With SevenNet-l3i5 (machine-learned potential), we obtain for Al₂LuO₆Y (I4̄2m, No. 121) a volume of 10 Å³ per atom. Calculations on Si₃Sn₅ (P4̄3m, No. 215) with PET-OMAD-S (machine-learned potential) yield a volume of 29 Å³ per atom. Calculations on Sn (Pm-3m) with SevenNet-0 (machine-learned potential) yield a volume of 30 Å³ per atom. Experimentally, Sn (I41/amd) has a volume of 27.06 Å³/atom (298 K, diffraction). Calculations on AsBrCoMn (P3m1, No. 156) (at 4 GPa) with PBEsol yield a volume of 15 Å³ per atom.